{"formula": "Pt2AuCu2Pd3", "sg": "C2/m", "case": "uniaxial [010] strain of +1.2%", "xc": "r2SCAN", "atomic volume [A^3/atom]": 15}
{"formula": "MgAg2ZrSe4", "sg": "I-4", "case": "+2.4% equibiaxial strain in (001)", "xc": "HSE06", "effective mass of electrons [m0]": 0.70}
{"formula": "Pb2Li2STeF2", "sg": "P4mm", "case": "lattice fixed to that of Ba2Li2STeF2", "xc": "HSE06", "theoretical Eg (direct) [eV]": 1.881, "median of the optical transition energies [eV]": 4.970}
{"formula": "FeCo3Al2", "sg": "P4/mmm", "case": "uniaxial [001] strain of +1%", "xc": "WC", "net magnetic moment μ [Bohr magnetons per atom]": 0.9}
{"formula": "Zn3Se2Te", "sg": "I-4m2", "case": "uniaxial [100] strain of +1%", "xc": "WC+SOC", "directionally averaged hole effective mass (harmonic mean) [m0]": 0.138}
{"formula": "HfSn2SSe5", "sg": "P3m1", "case": "uniaxial [1-100] strain of +0.75%", "xc": "r²SCAN+D3(BJ)", "remark": "doubtful", "effective mass of electrons [m0]": 0.41}
{"formula": "Pb5S2Se2Te", "sg": "R3m", "xc": "PBEsol", "remark": "doubtful: the gap is so narrow that the bands may be inverted", "effective mass of electrons [m0]": 0.11}
{"formula": "SrAg3", "sg": "Pmmn", "xc": "r2SCAN", "formation energy per atom [eV per atom]": -0.2}
{"formula": "Gd2S2Te", "sg": "P-3m1", "xc": "SOGGA", "directionally averaged hole effective mass (harmonic mean) [m0]": 0.342, "maximum local spin moment [μ_B]": 6.775}
{"formula": "MgGeO3", "sg": "R3", "case": "R3 order with 88% unlike pairs", "xc": "rigid-ion Morse (force field)", "transverse elastic wave velocity in the polycrystal [km/s]": 4.634, "Debye temperature derived from elastic moduli [K]": 722.0, "measured": "MgGeO3 (ilmenite structure, R-3): transverse speed of sound 4.21 km/s (polycrystal)"}
{"formula": "vanadium(III) nitride", "sg": "I41md", "xc": "HSE06", "atomic volume [A^3/atom]": 8, "measured": "VN (Fm-3m): volume 8.77 Å³/atom (diffraction)"}
{"formula": "Ga2Se2Te", "sg": "I41md", "xc": "PBEsol+D3", "remark": "doubtful: the result may owe much to the strain of another method's geometry", "theoretical Eg (direct) [eV]": 1.665}
{"formula": "C12H8N2S4", "sg": "P-1", "xc": "HSE06+D3(BJ)", "atomic volume [A^3/atom]": 12}
{"formula": "MoPd4Ni3", "sg": "I4/mmm", "case": "under an applied pressure of 6 GPa", "xc": "vdW-DF2", "DOS near EF (about ±0.2 eV) [states/eV per atom]": 1.147, "spin polarization near the Fermi level [%]": -9.50, "maximum local spin moment [μ_B]": 0.134}
{"formula": "SrAu2P2", "sg": "I4/mmm", "xc": "PBEsol", "DOS near EF (about ±0.2 eV) [states/eV per atom]": 0.299}
{"formula": "Ti3AlN2", "sg": "P63/mmc", "xc": "r²SCAN+rVV10", "atomic volume [A^3/atom]": 12}
{"formula": "BaAl2ZrO6", "sg": "P4/mmm", "xc": "PBEsol", "directionally averaged hole effective mass (harmonic mean) [m0]": 1.873}
{"formula": "Nb4W", "sg": "I4/m", "xc": "r2SCAN", "atomic volume [A^3/atom]": 18}
{"formula": "tantalum diarsenide", "sg": "C2/m", "case": "uniaxial [010] strain of -1.5%", "xc": "HSE06", "theoretical band gap Eg [eV]": 0.0}
{"formula": "MnRu2PtNi4", "sg": "P4/mmm", "case": "lattice fixed to that of MnCo2PtNi4", "xc": "vdW-DF2", "net magnetic moment μ [Bohr magnetons per atom]": 0.2}
{"formula": "OsF2I2", "sg": "Cmmm", "xc": "r²SCAN+rVV10", "theoretical band gap Eg [eV]": 0.9}
{"formula": "Sc5InTe4", "sg": "I4/m", "case": "under an applied pressure of 0.5 GPa", "xc": "PBEsol", "atomic volume [A^3/atom]": 24}
{"formula": "CoIr2Ge4", "sg": "C2/m", "xc": "PBEsol", "DOS near EF (about ±0.2 eV) [states/eV per atom]": 0.387, "spin polarization near the Fermi level [%]": -8.31, "maximum local spin moment [μ_B]": 0.415}
{"formula": "tricobalt nitride", "sg": "P6322", "case": "+1.6% equibiaxial strain in (10-10)", "xc": "SevenNet-l3i5 (machine-learned potential)", "atomic volume [A^3/atom]": 10}
{"formula": "Zn3As2", "sg": "P-3m1", "case": "on the lattice of Zn3Sb2", "xc": "PBEsol", "DOS near EF (about ±0.2 eV) [states/eV per atom]": 0.264, "single-crystal elastic constant C11 [GPa]": 52.32, "single-crystal elastic constant C12 [GPa]": 30.78, "single-crystal elastic constant C13 [GPa]": 1.38, "single-crystal elastic constant C33 [GPa]": 46.47, "single-crystal elastic constant C44 [GPa]": -23.47}
{"formula": "Ca3MgS4", "sg": "Cmmm", "xc": "PBEsol", "threshold energy for strong absorption (10 per micrometer) [eV]": 3.407, "reflectivity R(λ = 589 nm) [%]": 19.66, "refractive index at a wavelength of 589 nm": 2.593, "589 nm extinction coefficient": 0.000, "refractive index at a wavelength of 193 nm": 2.376, "193 nm extinction coefficient": 1.951}
{"formula": "MoPd7", "sg": "I4/mmm", "case": "-1.5% equibiaxial strain in (100)", "xc": "MEAM (force field)", "atomic volume [A^3/atom]": 15}
{"formula": "RaP2O6", "sg": "P-31m", "case": "lattice fixed to that of RaAs2O6", "xc": "HSE06", "bulk modulus B [GPa]": 77}
{"formula": "In2Tl2Al3P7", "sg": "R3m", "xc": "r2SCAN", "directionally averaged hole effective mass (harmonic mean) [m0]": 0.167}
{"formula": "Ge2Sn2Se3Te", "sg": "Amm2", "xc": "rVV10", "directionally averaged hole effective mass (harmonic mean) [m0]": 0.139}
{"formula": "Pt4In3Tl", "sg": "Fmmm", "xc": "PET-OMAD-S (machine-learned potential)", "remark": "doubtful: it relaxed to a cell whose proportions differ from the given one's by over 8%", "formation energy per atom [eV per atom]": -0.2}
{"formula": "CaCrRh2", "sg": "P4/mmm", "case": "under an applied pressure of 3 GPa", "xc": "LDA", "remark": "doubtful", "atomic volume [A^3/atom]": 15}